Simulation summary

With LAK, we obtain for SiSn (P3m1) (-2% biaxial strain in the (11-20) plane) a density of states within about 0.2 eV of the Fermi level of 0.120 states/eV per atom. With r2SCAN meta-GGA, we obtain for HfZrSe4 (R-3m) a density of states within about 0.2 eV of the Fermi level of 0.216 states/eV per atom. Calculations on SnGeSe4 (P-3m1) (-1.2% uniaxial strain along [0001]) with r²SCAN+D3(BJ) yield an energy relative to the unstrained cell of 0.407 meV/atom and a uniaxial stress, positive in tension of -0.367 GPa. With DFT (PBEsol), we obtain for orthorhombic HfGe₂SiO₈ (#65) (+1.2% uniaxial strain along [010]) a longest distance from Hf to its first shell of neighbours of 2.062 Å and a mean transverse strain of -0.093 %. Calculations on orthorhombic TiOHCl (#25) with DFT (PBEsol) yield a lattice constant a of 2.964 Å, a lattice constant b of 2.987 Å, a lattice constant c of 5.431 Å, a density of 3.464 g/cm³, a mean distance to the nearest neighbour of 1.642 Å and a shortest distance from H to its first shell of neighbours of 0.995 Å. Calculations on monoclinic VTaO₅ (#6) with PET-MAD-S 1.6 (machine-learned potential) yield a volume of 12.5 Å³/atom. In experiments on VTaO5 (Pnma), the volume is 16.19 Å³/atom (diffraction). With MACE-MPA-0 (machine-learned potential), we obtain for rhombohedral Al₂NiB₆ (#166) a shear modulus (Hill average) of 51.23 GPa, a Young's modulus (Hill average) of 142.6 GPa, an elastic constant C11 of 402.0 GPa, an elastic constant C12 of 198.7 GPa, an elastic constant C13 of 109.4 GPa and an elastic constant C33 of 360.4 GPa. Calculations on monoclinic NbFeSe₄ (#10) (at 1 GPa) with DFT (PBEsol) yield a net magnetic moment of 0.00 μB/atom. With r2SCAN meta-GGA, we obtain for Ta3VW2N6 (Pmm2) a lattice constant a of 2.903 Å, a lattice constant b of 8.507 Å, a lattice constant c of 4.998 Å, a density of 14.06 g/cm³, a mean distance to the nearest neighbour of 2.178 Å and a shortest distance from N to its first shell of neighbours of 2.167 Å. With r2SCAN meta-GGA, we obtain for WMoN2 (Pmm2) (+0.75% uniaxial strain along [010]) a volume of 10.2 Å³/atom. With TPSS, we obtain for tetragonal Hf₂SrBaO₆ (#123) (at 2.5 GPa) a theoretical band gap of 3.73 eV. Calculations on monoclinic GaSi₁₁ (#8) with DFT-LDA yield a volume of 15.0 Å³/atom.